First-principles data

Within r2SCAN+rVV10, CrNiO4 [#13] is found to have a V/N of 9.2 A^3/atom. Experiment gives CrNiO4 (Cmcm) a volume of 11.57 Å³/atom (diffraction). Within r2SCAN+rVV10, IrScTe [#216] is found to have a V/N of 20.6 A^3/atom. RuSc3C4 [#71] was studied in DFT-LDA, where its V/N equals 11.0 A^3/atom. As measured, it has a volume of 11.51 Å³/atom (293 K, diffraction). Within r2SCAN+rVV10, beta-GaO2H [#31] is found to have a V/N of 7.8 A^3/atom. In the lab, GaO2H (Pnma) shows a volume of 8.19 Å³/atom (diffraction). Within r2SCAN+rVV10, Cd4PI5 [#25] is found to have a V/N of 36.8 A^3/atom. vacancy-ordered double perovskite Tl2ZrCl6 [Fm-3m] was studied in vdW-DF-cx, where its V/N equals 27.2 A^3/atom. Within r2SCAN meta-GGA, Sn3GaZr5 [#193] is found to have a V/N of 21.4 A^3/atom. In the lab, it shows a volume of 21.21 Å³/atom (diffraction). GaBeIr2 [#225] was studied in DFT (PBE), where its V/N equals 12.7 A^3/atom. Within r2SCAN+rVV10, BaNaBO3 [#12] is found to have a V/N of 13.3 A^3/atom. In experiments on it, the volume is 13.52 Å³/atom (296 K, diffraction). PaIr2B2C [I4/mmm] was studied in r2SCAN meta-GGA, where its V/N equals 12.5 A^3/atom. Zr2PI2 [P-3m1] was studied in r2SCAN+rVV10, where its V/N equals 26.6 A^3/atom. Within r2SCAN meta-GGA, CuLiO [#139] is found to have a V/N of 11.2 A^3/atom. Experimentally, it has a volume of 11.50 Å³/atom (diffraction). Within DFT (PBEsol), Ti2InSc2N3 [#156] is found to have a V/N of 12.6 A^3/atom. SrB6O10 [#8] was studied in r2SCAN+rVV10, where its V/N equals 14.4 A^3/atom. Au2YCa [#225] was studied in DFT (PBE), where its V/N equals 23.5 A^3/atom. Within r2SCAN+rVV10, NaGe2H2(OH) [R-3m] is found to have a V/N of 14.7 A^3/atom.